- Si: GFN1-xTB (tight binding) average volume per atom 22.0 A^3/atom [measured: volume = 20.02 Å³/atom (300 K, diffraction)]
- Ge, (111) surface plane, hydrogen-terminated film, 16.4 Å thick: r²SCAN (remark: doubtful: it includes the strain energy of another functional's geometry) excess energy per unit surface area vs. the bulk and free H2 molecules 0.310 J m-2
- γ''-Ni3Nb, (100) surface plane, 3.6 Å thick film: PBE ⟨dNN⟩ 2.450 angstrom, z_max − z_min of the slab's atomic positions 1.664 angstrom, minimum atomic pair distance r_min 2.447 angstrom
- Cd5SSe2Te2 [R3m], (11-20) surface, 4.5 Å film: PBE E_vac − E_CBM 3.73 eV
- NaYS2 [R-3m], neutral Na-on-Y antisite, 28-atom cell: LDA (remark: doubtful) net magnetic moment of the simulation cell (spin only) 0.371 μ_B, largest local spin magnetic moment μ_spin 0.042 μ_B
- HfTi2VO8 (hafnium titanium vanadium oxide) [Pm]: PBEsol largest local spin magnetic moment μ_spin 0.867 μ_B
- CuO (copper oxide), thin (101)-oriented layer, t ≈ 8 Å, outermost O atoms replaced with Se: r²SCAN (remark: doubtful) E_vac − EF 5.02 eV
- A15 Zr3Sn, neutral tin-on-zirconium antisite defect, cell size N_atoms = 32: r²SCAN mean radial shift ⟨Δr⟩ of the defect's first neighbours (negative if inward) 0.023 angstrom, largest displacement magnitude among host-lattice atoms 0.119 angstrom